compound  symmetry  system  expt.  theory  remark  result
Sc5Pb3  P63/mcm  -  volume 23.90 Å³/atom (diffraction)  r²SCAN0  -  atomic volume 24.0 Å³/atom
thorium oxysulfide (ThOS)  P4/nmm  with r2SCAN cell and atomic positions  band gap 2.22 eV (single crystal, single-crystal optical absorption)  r²SCAN with spin-orbit coupling  -  calculated E_g^dir 1.41 eV
lead bromofluoride (PbBrF)  P4/nmm  -  volume 22.10 Å³/atom (diffraction)  revPBE  it relaxed far from the starting structure  atomic volume 31.9 Å³/atom
ErSi  Cmcm  -  -  rVV10  -  E_f -0.72 eV per atom
Tb4GaSbS9  Aea2  -  a = 13.53, b = 13.85, c = 14.05 Å (293 K, diffraction, on the paper's own axes)  AM05  -  lattice parameter along the a axis 13.402 Å; lattice constant b 13.676 Å; c lattice constant 14.028 Å
ferruccite (NaBF4)  Cmcm  -  volume 12.11 Å³/atom (diffraction)  vdW-DF2  -  atomic volume 12.2 Å³/atom
CsCuS6  P-1  -  band gap 2.2 eV  r²SCAN-L  -  calculated bandgap 1.01 eV
molybdenum pentafluoride (MoF5)  C2/m  -  volume 14.65 Å³/atom (diffraction)  MS2  -  atomic volume 16.6 Å³/atom